Computed values

r2SCAN predicts that Y2RuNiZn (Imm2) has an atomic volume of 19.1 Å³/atom.
PBEsol gives BaAg2GeSSe3 (P1) a softest optical mode frequency at q = 0 (negative if unstable) of 30.14 cm^-1.
HSE06 predicts that AuLiCuPSe4 (I-4) (ε_[001] = +0.5%, uniaxial) (remark: without LO-TO splitting) has a maximum zone-center phonon frequency (no LO-TO splitting) of 415 cm^-1.
In experiments on unstrained SiS2 (bulk chain structure of edge-sharing tetrahedra, Ibam), the highest zone-centre phonon is 630 cm⁻¹ (Raman). PET-OMat-S+D3(BJ) (machine-learned potential) predicts that HP1-SiS2 (ε_[010] = +1.6%, uniaxial) (remark: without LO-TO splitting) has a maximum zone-center phonon frequency (no LO-TO splitting) of 593 cm^-1.